Calculated properties

Measurements on unstrained Ta (Im-3m) find a volume of 18.06 Å³/atom (diffraction).
Q: What does PBEsol give for cubic tantalum metal in Im-3m (uniaxially strained by -1.2% along [111])?
A: The volume is 17.6 Å³/atom.

Q: What does r2SCAN give for ScIn2AlN4 in Amm2?
A: The formation energy is -0.88 eV/atom.

Q: What does PET-OMAD-S (machine-learned potential) give for trigonal Al2YSc3N6 in P-3m1?
A: The elastic constant C44 is 125.9 GPa, the Poisson's ratio (Hill average) is 0.241, the longitudinal speed of sound in a polycrystal is 8.929 km/s, the transverse speed of sound in a polycrystal is 5.216 km/s and the elastic Debye temperature is 781.6 K.

Task: estimate the r2SCAN result for tetragonal RhTiHf2 in P4/mmm (cell parameters taken from Hf2ZrRh).
Answer: density of states within about 0.2 eV of the Fermi level 1.155 states/eV per atom

Q: What does PET-OMat-S (machine-learned potential) give for hexagonal Ir3BaB2 in P6/mmm?
A: The formation energy is -0.32 eV/atom.

Task: estimate the r2SCAN result for rhombohedral ordered Sn0.5Ge0.25Si0.25 in R3m ((0001) biaxial strain, ε = -1.5%).
Answer: volume 27.3 Å³/atom

Task: estimate the LDA result for orthorhombic AgAuCaSr in Amm2.
Answer: density of states within about 0.2 eV of the Fermi level 0.577 states/eV per atom and mean Fermi velocity 4.858 10⁵ m/s

Task: estimate the r2SCAN result for Ta3NbAsSb3 in Cm.
Answer: formation energy -0.19 eV/atom

Q: What does optB88-vdW give for monoclinic ordered Ba0.5Sr0.5Ta2O6 in P2/m (remark: doubtful: it includes the strain energy of another functional's geometry)?
A: The formation energy is -3.32 eV/atom.

Q: What does PBEsol give for triclinic ordered SbTeSe0.5S0.5 in P-1?
A: The shear modulus (Hill average) is 11.61 GPa, the Young's modulus (Hill average) is 29.71 GPa, the highest zone-centre vibration of the computed cell is 304.2 cm⁻¹, the energy of mixing from SbTeSe and SbTeS in the C2/m structure is 2.256 meV/atom, the Poisson's ratio (Hill average) is 0.279 and the longitudinal speed of sound in a polycrystal is 2.536 km/s.

Q: What does HSE06 give for orthorhombic FeTi3 in Immm?
A: The formation energy is 0.06 eV/atom.

Task: estimate the PBEsol result for tetragonal ordered Sr0.5Ca1.5Ga in P4mm.
Answer: lowest optical phonon at the zone centre (negative if imaginary) 48.27 cm⁻¹, resistivity from phonons at 300 K (in the basal plane) 33.28 μΩ cm, resistivity from phonons at 300 K (along c) 39.00 μΩ cm, electron-phonon coupling constant λ 0.454 and electrons' mean free path at 300 K 6.443 nm

Q: What does r2SCAN give for wolframite-type indium niobate?
A: The mean distance from Nb to its 6 nearest neighbours is 2.007 Å.

Q: What does r2SCAN give for tetragonal Ag2Cs3Cl2Br3 in I4/mmm?
A: The lattice constant a is 5.162 Å, the lattice constant c is 28.09 Å, the density is 4.104 g/cm³, the mean distance to the nearest neighbour is 3.056 Å, the shortest distance from Br to its first shell of neighbours is 2.647 Å and the longest distance from Br to its first shell of neighbours is 3.999 Å.

Task: estimate the LDA result for monoclinic Co3Ag3Se5S in Cm (remark: doubtful: it includes the strain energy of another functional's geometry).
Answer: energy of mixing from AgCoS2 and AgCoSe2 in the R-3m structure 5.350 meV/atom

Task: estimate the r2SCAN result for YSc5AlN7 in R3m (-2% uniaxial strain along [1-100]).
Answer: calculated smallest direct gap 1.256 eV

Q: What does SCAN give for monoclinic PbSi2Ge2 in Cm (remark: doubtful: it includes the strain energy of another functional's geometry)?
A: The formation energy is 0.20 eV/atom.

Task: estimate the optB88-vdW result for cubic PbNi2Ti in Fm-3m (cell parameters taken from TiNi2Sn).
Answer: net magnetic moment 0.00 μB/atom

Task: estimate the rVV10 result for Zr2TiSe3H3I3 in Cm (remark: doubtful).
Answer: mean electron effective mass 1.04 m_e

Q: What does PBEsol+DMFT give for cubic GaPdTiLi in F-43m?
A: The largest lasting moment of a d shell in the paramagnet is 0.044 μB and the largest instantaneous moment of a d shell is 1.661 μB.

Q: What does r2SCAN+SOC give for orthorhombic ordered Sr0.5Ca0.5AuP in Imm2?
A: The formation energy is -1.04 eV/atom.

Q: What does MACE-MPA-0 (machine-learned potential) give for orthorhombic ZnBa2Ge in Amm2?
A: The volume is 34.7 Å³/atom.

As measured, PtAl (cubic chiral B20 (FeSi type), P213) has a resistivity of 51 μΩ cm (single crystal, 300 K, electrical transport).
Q: What does r2SCAN give for PtAl in P4/nmm?
A: The phonon-limited resistivity at 300 K is 7.0 μΩ cm.

Q: What does r2SCAN give for tetragonal CdNi6Ti in P4/mmm?
A: The formation energy is -0.17 eV/atom.